Simulation summary

* Ge5Te6 [C2/c]: HSEsol atomic volume 30 Å³ per atom
* TlLaSe$_{2}$ [R$\bar{3}$m]: r2SCAN+rVV10 atomic volume 32 Å³ per atom
* Hf$_{2}$Mn$_{3}$Ir [P6$_{3}$/mmc]: r2SCAN atomic volume 16 Å³ per atom
* Y$_{5}$Sn$_{4}$ [Cmce]: r2SCAN atomic volume 29 Å³ per atom
* PbSn$_{3}$O$_{8}$ [P3$_{2}$21]: HSE06 atomic volume 18 Å³ per atom
* Ti$_{3}$C$_{2}$ MXene [P6$_{3}$/mmc]: r2SCAN atomic volume 12 Å³ per atom
* ZnSbAs [R3m]: rev-vdW-DF2 atomic volume 22 Å³ per atom
* Y2W2O7 [R3m]: r2SCAN atomic volume 12 Å³ per atom
* UOsGa$_{3}$ [Pm$\bar{3}$m]: r2SCAN atomic volume 18 Å³ per atom
* Tb$_{6}$ScS$_{8}$ [Fm$\bar{3}$m]: r2SCAN atomic volume 22 Å³ per atom
* ordered Mg$_{0.5}$Zn$_{0.5}$Te$_{0.5}$Se$_{0.5}$ [R3m]: HSE06 atomic volume 28 Å³ per atom
* Tm4NiTl [F-43m]: r2SCAN atomic volume 25 Å³ per atom
* GeAs$_{2}$S$_{4}$ [R$\bar{3}$m]: HSE06+D3 atomic volume 19 Å³ per atom
* Li$_{2}$Mn$_{3}$Si$_{2}$O$_{8}$ [P1]: r2SCAN+U atomic volume 12 Å³ per atom
* AuAlO$_{2}$ [R$\bar{3}$m]: r2SCAN atomic volume 11 Å³ per atom
* Fe$_{5}$Nb(PO$_{4}$)$_{6}$ [R3]: r2SCAN+U atomic volume 12 Å³ per atom
* Sr$_{2}$Sc$_{2}$Sn$_{2}$O [I4/mmm]: r2SCAN+rVV10 atomic volume 25 Å³ per atom
* BaTe$_{3}$O$_{7}$ [P2$_{1}$/c]: r2SCAN atomic volume 17 Å³ per atom; vs observed: volume 16.41 Å³/atom (293 K, diffraction)
* YPO4 [P21/c]: r2SCAN atomic volume 11 Å³ per atom; vs observed: YPO4 (I41/amd): volume 11.94 Å³/atom (diffraction)
* CaAl5 [P6/mmm]: r2SCAN atomic volume 20 Å³ per atom
* Ga$_{8}$BiAs$_{7}$ [F$\bar{4}$3m]: r2SCAN atomic volume 24 Å³ per atom
* cubic perovskite SrNiO$_{3}$: r2SCAN atomic volume 11 Å³ per atom
* ordered Ga$_{0.2}$Al$_{0.8}$Sb [Imm2]: r2SCAN+rVV10 atomic volume 29 Å³ per atom
* Ba$_{2}$Zn$_{2}$ClF$_{7}$ [P2$_{1}$/m]: r2SCAN atomic volume 16 Å³ per atom; vs observed: volume 15.92 Å³/atom (diffraction)
* Ce$_{3}$Sn [Pm$\bar{3}$m]: r2SCAN atomic volume 29 Å³ per atom; vs observed: volume 29.90 Å³/atom (diffraction)
* Cu$_{3}$TaTe$_{4}$ [P$\bar{4}$3m]: r2SCAN atomic volume 26 Å³ per atom
* Ca3MoO6 [P21/c]: r2SCAN+rVV10 atomic volume 13 Å³ per atom
* K$_{2}$CuVS$_{4}$ [Fddd]: r2SCAN atomic volume 25 Å³ per atom
* MnIrBr6 [No. 5]: r2SCAN atomic volume 28 Å³ per atom
* GaPbBi [I4mm]: r2SCAN+rVV10 atomic volume 27 Å³ per atom
* huntite-type praseodymium aluminum borate: r2SCAN atomic volume 9 Å³ per atom
* Na$_{2}$Y$_{2}$B$_{2}$TeO$_{10}$ [P2$_{1}$/c]: r2SCAN+rVV10 atomic volume 12 Å³ per atom; vs observed: volume 12.00 Å³/atom (293 K, diffraction)